Simulation summary

α-Mn2O3 (Pbca)
functional: PBEsol
remark: in its own antiferromagnetic order
net magnetic moment μ: 0.0 μB/atom

melonite (NiTe2)
functional: HSE06+D3
remark: D3 may have made this false
net magnetic moment μ: 0.1 μB/atom

C15 LuFe2 (Fd-3m)
functional: r2SCANh
net magnetic moment μ: 1.3 μB/atom
experiment: saturation moment per atom = 0.99 μB (4.2 K, saturation magnetization)

CeS (Fm-3m)
functional: LDA
net magnetic moment μ: 0.0 μB/atom

9R-BaRuO3 (R-3m)
functional: rev-vdW-DF2
remark: in its own antiferromagnetic order
net magnetic moment μ: 0.0 μB/atom
experiment: BaRuO3 (3C cubic perovskite, Pm-3m): saturation moment per atom = 0.16 μB

inverse Heusler Fe2CoGa
functional: vdW-DF3-opt2
net magnetic moment μ: 1.3 μB/atom
experiment: Fe2CoGa (L2_1, Fm-3m): saturation moment per atom = 1.27 μB

B2 LuIr (Pm-3m)
functional: optB88-vdW
net magnetic moment μ: 0.0 μB/atom

MoPt2-type VPt2 (Immm)
functional: revPBE
net magnetic moment μ: 0.0 μB/atom